First-principles data

| Crystal | Symmetry | System | experiment | Theory | Remark | Top optical phonon [cm-1] |
|---|---|---|---|---|---|---|
| B4 ZnO | - | - | highest zone-centre phonon = 551.7 cm⁻¹ (single crystal, 10 K, inelastic neutron scattering) | PBE+D3(BJ) | without LO-TO splitting | 526 |
| KNa2Cl3 | Immm | - | - | DFT (PBEsol) | without LO-TO splitting | 212 |
| w-BN | P6_3mc, No. 186 | +1% (0001) biaxial strain | unstrained BN (hexagonal, AA' stacking, P63/mmc): highest zone-centre phonon = 1367 cm⁻¹ (infrared spectroscopy) | DFT (LDA) | without LO-TO splitting | 1123 |
| ordered Sn0.5Si0.5C | P6_3mc, No. 186 | ε = -1.5% along [0001], all other strain components zero | - | DFT (PBE) | without LO-TO splitting | 880 |
| PtCoGeSi | P2_1, No. 4 | - | - | PET-OMat-S (machine-learned potential) | without LO-TO splitting | 374 |
| Sc2TeO6 | R-3, No. 148 | - | - | MACE-MPA-0 (machine-learned potential) | without LO-TO splitting | 781 |
| damiaoite (In2Pt) | - | - | - | DFT (PBE) | without LO-TO splitting | 130 |
| GeSSe | P3m1, No. 156 | - | - | DFT (LDA) | without LO-TO splitting | 356 |